Computed values

Ga7P3As4 in R3, Se substituting for As (site 2 of 2), 1 in 8
functional: HSE06
computed widest DOS gap near the Fermi level E$_{F}$: 1.726 eV
computed E$_{gap}$ (HOMO-LUMO): 0.000 eV

C$_{5}$GeSi$_{4}$ in #5, neutral point defect C$_{Si}$ (3-fold site), 40-atom cell
functional: DD-r2SCANH+SOC
computed widest DOS gap near the Fermi level E$_{F}$: 1.538 eV
computed E$_{gap}$ (HOMO-LUMO): 1.538 eV

NaLiNb2Se4 in P-3m1
functional: PBEsol
computed widest DOS gap near the Fermi level E$_{F}$: 0.491 eV
computed E$_{gap}$ (HOMO-LUMO): 0.491 eV

cubic BaO$_{3}$Sn
functional: TASK
computed widest DOS gap near the Fermi level E$_{F}$: 2.417 eV
computed E$_{gap}$ (HOMO-LUMO): 2.417 eV
experimental value: band gap = 2.95 eV (cubic perovskite, single crystal, optical transmission)

NaBa4CuC2O10 in I-42m, neutral O interstitial, 36-atom cell
functional: evGW0@r2SCAN
computed widest DOS gap near the Fermi level E$_{F}$: 4.003 eV
computed E$_{gap}$ (HOMO-LUMO): 4.003 eV

rubidium cadmium zinc fluoride (Rb$_{2}$CdZnF$_{6}$) in #225, point defect In$_{Cd}$, 1 in 4
functional: HSE06
computed widest DOS gap near the Fermi level E$_{F}$: 4.103 eV
computed E$_{gap}$ (HOMO-LUMO): 0.654 eV
total spin moment m$_{s}$ of the cell: 1 Bohr magnetons
largest local magnetic moment (spin contribution): 0.479 Bohr magnetons

copper cadmium oxide (Cu$_{2}$CdO$_{4}$) in #88, point defect S$_{O}$, 1 in 16
functional: DSH
computed widest DOS gap near the Fermi level E$_{F}$: 1.760 eV
computed E$_{gap}$ (HOMO-LUMO): 1.760 eV

SrAuBiSe3 in P21/m, neutral Se vacancy (next to 2 Au), 24-atom cell
functional: HISS
computed widest DOS gap near the Fermi level E$_{F}$: 1.162 eV
computed E$_{gap}$ (HOMO-LUMO): 1.162 eV

Cd$_{5}$HgSe$_{4}$Te$_{2}$ in #156
functional: B3PW91
computed widest DOS gap near the Fermi level E$_{F}$: 0.900 eV
computed E$_{gap}$ (HOMO-LUMO): 0.900 eV

In3PAsSb in P-4m2, Mg substituting for In (next to 2 As and 2 P), 1 in 12
functional: HSE06
computed widest DOS gap near the Fermi level E$_{F}$: 0.317 eV
computed E$_{gap}$ (HOMO-LUMO): 0.000 eV

RaMn2O3 in C2/m, Fe substituting for Mn, 1 in 12
functional: r2SCAN0
remark: doubtful
computed widest DOS gap near the Fermi level E$_{F}$: 3.177 eV

Li$_{4}$SSe in #123, neutral point defect V$_{S}$, 48-atom cell
functional: DD-RSH-CAM
computed widest DOS gap near the Fermi level E$_{F}$: 2.292 eV
computed E$_{gap}$ (HOMO-LUMO): 2.252 eV

Sb2AsS2 in C2/m, Nb substituting for Sb (3-fold site), 1 in 12
functional: HISS
computed widest DOS gap near the Fermi level E$_{F}$: 0.591 eV
computed E$_{gap}$ (HOMO-LUMO): 0.591 eV

GeSi$_{11}$ in #157, neutral point defect Ge$_{Si}$ (site 4 of 5), 36-atom cell
functional: HSE06
computed widest DOS gap near the Fermi level E$_{F}$: 0.957 eV
computed E$_{gap}$ (HOMO-LUMO): 0.957 eV

Al$_{6}$As$_{5}$GaP$_{2}$ in #160
functional: HSE06
computed widest DOS gap near the Fermi level E$_{F}$: 1.949 eV
computed E$_{gap}$ (HOMO-LUMO): 1.949 eV

vacancy-ordered double perovskite Cs2TeBr6 in Fm-3m
functional: HSE06
computed widest DOS gap near the Fermi level E$_{F}$: 2.656 eV
computed E$_{gap}$ (HOMO-LUMO): 2.656 eV
experimental value: optical gap = 1.9 eV (powder, absorption edge)

Al$_{3}$As$_{4}$Ga$_{4}$P$_{3}$ in #8, point defect Be$_{Al}$ (next to 2 As and 2 P), 1 in 6
functional: r²SCAN
computed widest DOS gap near the Fermi level E$_{F}$: 1.586 eV
computed E$_{gap}$ (HOMO-LUMO): 0.000 eV

Ta2Sn3SSe9 in P1, neutral Se vacancy (site 9 of 9), 30-atom cell
functional: LDA
computed widest DOS gap near the Fermi level E$_{F}$: 0.207 eV
computed E$_{gap}$ (HOMO-LUMO): 0.207 eV

yttrium scandium indium selenide (Y$_{2}$ScIn$_{3}$Se$_{6}$) in #12, point defect Cd$_{In}$ (site 2 of 2), 1 in 12
functional: HSE06
computed widest DOS gap near the Fermi level E$_{F}$: 0.522 eV
largest local magnetic moment (spin contribution): 0.301 Bohr magnetons

CScSeY in #160, neutral point defect Xe$_{i}$, 64-atom cell
functional: HSE06
computed widest DOS gap near the Fermi level E$_{F}$: 0.690 eV
computed E$_{gap}$ (HOMO-LUMO): 0.000 eV

H$_{2}$SSeY$_{2}$ in #164, neutral point defect V$_{Y}$, 24-atom cell
functional: DD-r2SCANH
remark: doubtful: the moment doesn't fit the electron count, so bands are partly filled on this k-mesh
computed widest DOS gap near the Fermi level E$_{F}$: 1.064 eV
computed E$_{gap}$ (HOMO-LUMO): 0.000 eV
total spin moment m$_{s}$ of the cell: 2.5 Bohr magnetons
largest local magnetic moment (spin contribution): 0.209 Bohr magnetons

scheelite GeHfO$_{4}$, point defect Ba$_{Hf}$, 1 in 4
functional: HSE06
computed widest DOS gap near the Fermi level E$_{F}$: 4.300 eV
computed E$_{gap}$ (HOMO-LUMO): 0.223 eV
total spin moment m$_{s}$ of the cell: 2 Bohr magnetons
largest local magnetic moment (spin contribution): 0.345 Bohr magnetons

strontium calcium arsenide (SrCa$_{2}$As$_{2}$) in #164, point defect Lu$_{Ca}$, 1 in 12
functional: HSE06
computed widest DOS gap near the Fermi level E$_{F}$: 2.183 eV
computed E$_{gap}$ (HOMO-LUMO): 0.000 eV

3R-AgO$_{2}$Sc, point defect S$_{O}$, 1 in 26
functional: rVV10
computed widest DOS gap near the Fermi level E$_{F}$: 2.120 eV
computed E$_{gap}$ (HOMO-LUMO): 2.120 eV
experimental value: undoped AgO2Sc (R-3m): optical gap = 3.8 eV (powder, diffuse reflectance)